At the DFT (PBE) level, a free-standing 2D crystal of rhombohedral tungsten(IV) sulfide (2-layer slab) (remark: doubtful) shows a conduction band minimum below the vacuum level of 3.95 eV.
At the DFT (PBEsol) level, the (10-10) gallium mononitride surface (8.3 Å thick film) shows a conduction band minimum below the vacuum level of 4.10 eV. Measurements on it find an electron affinity of 4.06 eV ((10-10) face, scanning tunnelling spectroscopy in vacuum).